With r2SCAN+SOC, we obtain for Mg6IrRh2Cu3 in C2/m (under 3 GPa pressure) an average volume per atom of 14.4 A^3/atom.
With SevenNet-l3i5 (machine-learned potential), we obtain for TaPt3 in Pm-3m an average volume per atom of 16.0 A^3/atom. Measurements on TaPt3 (Pmmn) find a volume of 15.39 Å³/atom (diffraction).